CaPd2P2 (I4/mmm): calculated and measured properties

Debye temperature: calculated: GGA-PBEsol 376.3 K; r²SCAN 373 K; PET-OMAD-S (machine-learned potential) 372.9 K | experiment: 278 K (single crystal, calorimetric, relaxation calorimetry)
Lattice constant c: calculated: r²SCAN 9.695 Å; GGA-PBEsol 9.616 Å; GGA-PBE 9.69 Å | experiment: 9.642 Å (powder X-ray diffraction)
Electron-phonon coupling: calculated: linear response in PBEsol 0.42; GGA-PBEsol 0.42; r²SCAN 0.47 | experiment: 0.46 (single crystal, by McMillan's formula)
Lattice constant a: calculated: r²SCAN 4.149 Å; GGA-PBE 4.18 Å; GGA-PBEsol 4.116 Å | experiment: 4.145 Å (ThCr2Si2 type, X-ray powder diffraction); 4.147 Å (ThCr2Si2 type, X-ray powder diffraction); 4.138 Å (powder X-ray diffraction)
Band gap: calculated: MS2 0.00 eV; rVV10 0.00 eV; AM05 0.00 eV; LDA 0.00 eV; GGA-PBE 0.00 eV; LAK 0.00 eV; HSE06 0.00 eV; r²SCAN+rVV10 0.00 eV; WC 0.00 eV; optB88-vdW 0.00 eV; r²SCAN 0.00 eV; GGA-PBEsol 0.00 eV | experiment: 0 eV (ThCr2Si2 type, a metal, no gap)
Superconducting temperature: calculated: anisotropic Eliashberg theory in PBEsol 0.6 K; r²SCAN, by McMillan's formula 0.91 K; r²SCAN, by Allen and Dynes formula 0.93 K; r²SCAN 0.78 K; isotropic Eliashberg theory in PBEsol 0.4 K | experiment: 1 K (by heat capacity, on a single crystal)